{"formula": "NiAs-type IrSn", "sg": "P63/mmc", "xc": "DFT (PBE)", "E_f [eV per atom]": -0.2}
{"formula": "B4Mo4Zn", "sg": "P-4m2", "xc": "DFT (r2SCAN)", "crystal density [g/cm³]": 8.47, "decomposition energy (negative if stable) [meV atom⁻¹]": 24, "atomization energy per atom [eV per atom]": 5.86, "density of states at the Fermi level [per eV per atom]": 0.30}
{"formula": "BaGe2Rh2", "sg": "I4/mmm", "case": "(001) face", "xc": "DFT (PBE)", "E_surf [J/m²]": 0.7}
{"formula": "BC4PSi4", "sg": "P3m1", "xc": "DFT (r2SCAN)", "total magnetic moment per atom [μ_B/atom]": 0.0}
{"formula": "Tl2O", "sg": "R-3m", "xc": "HSE06+D3", "computed lowest direct bandgap [eV]": 1.05, "crystal density [g/cm³]": 10.86, "decomposition energy (negative if stable) [meV atom⁻¹]": -47, "observed": "density = 10.36 g/cm³ (rhombohedral)"}
{"formula": "CrB-type BNi", "xc": "DFT (PBEsol)", "crystal density [g/cm³]": 7.36, "density of states at the Fermi level [per eV per atom]": 0.28, "observed": "density = 7.13 g/cm³ (CrB type)"}
{"formula": "Ga3Rh2Ru2Sn2", "sg": "Cmmm", "xc": "DFT (r2SCAN)", "atomic volume [A^3/atom]": 16}
{"formula": "KCu4Ge2", "sg": "R-3m", "case": "(0001) surface", "xc": "DFT (r2SCAN)", "E_surf [J/m²]": 0.5}
{"formula": "AsLuSe", "sg": "P4/nmm", "case": "(001) face", "xc": "r2SCAN+rVV10", "E_surf [J/m²]": 0.6}
{"formula": "1T-Nb2CS2", "sg": "P-3m1", "xc": "r2SCAN+D4", "interlayer sliding barrier [meV/Å²]": 1.28}
{"formula": "HfN/AlN/GaN structure under −2.4% strain with a 13-monolayer AlN barrier and In in channel plane 2", "xc": "DFT (PBEsol)", "remark": "planes in order from the GaN", "mean value of the barrier height [eV]": 1.59, "minimum nitride-plane buckling [Å]": 0.59, "electron gas depth [Å]": 3.53, "subband splitting ΔE [eV]": 1.11}
{"formula": "L21 Au2InZr", "xc": "DFT (r2SCAN)", "crystal density [g/cm³]": 12.84, "decomposition energy (negative if stable) [meV atom⁻¹]": 29, "atomization energy per atom [eV per atom]": 4.26, "density of states at the Fermi level [per eV per atom]": 0.31}
{"formula": "Li3Mg2SbTe2", "sg": "P63mc", "xc": "DFT (r2SCAN)", "atomic volume [A^3/atom]": 27}
{"formula": "HPbPt3", "sg": "Pm-3m", "xc": "r2SCAN+rVV10", "atomic volume [A^3/atom]": 14}
{"formula": "N2Sr2Zn", "sg": "I4/mmm", "xc": "r2SCAN+rVV10", "total magnetic moment per atom [μ_B/atom]": 0.0}
{"formula": "Ag3Br6Rh", "sg": "P21/c", "xc": "hybrid DFT (HSE06)", "computed VBM–CBM gap [eV]": 2.1}
{"formula": "O3-CrNaO2", "sg": "R-3m", "xc": "r2SCAN+U", "E_f [eV per atom]": -2.3, "observed": "formation enthalpy = -876.5 kJ/mol (298 K, Kubaschewski's thermochemical tables)"}
{"formula": "PPdRa", "sg": "P213", "xc": "DFT (r2SCAN)", "crystal density [g/cm³]": 8.00, "decomposition energy (negative if stable) [meV atom⁻¹]": 23, "atomization energy per atom [eV per atom]": 3.96, "density of states at the Fermi level [per eV per atom]": 0.31}
{"formula": "Au4Hf8KOs6", "sg": "P4/mmm", "case": "(001) face", "xc": "DFT (r2SCAN)", "E_vac − E_F [eV]": 0.9}
{"formula": "LiAc4AsTe4", "sg": "R-3m", "xc": "DFT (r2SCAN)", "computed VBM–CBM gap [eV]": 0.0}
{"formula": "Ba2PdSb", "sg": "Fm-3m", "xc": "DFT (r2SCAN)", "atomic volume [A^3/atom]": 34}
{"formula": "sinhalite (AlBMgO4)", "case": "neutral B-site vacancy (VB), B-rich", "xc": "DFT (r2SCAN)", "formation energy [eV]": 10.2}
{"formula": "ZrN (B1) (N richness: 0.2)", "xc": "DFT (PBE)", "average work function Φ_avg [eV]": 2.27, "work function spread [meV]": 0}
{"formula": "Cs3NaW2O8", "sg": "P-3m1", "xc": "DFT (r2SCAN)", "crystal density [g/cm³]": 5.27, "decomposition energy (negative if stable) [meV atom⁻¹]": 7, "atomization energy per atom [eV per atom]": 5.35}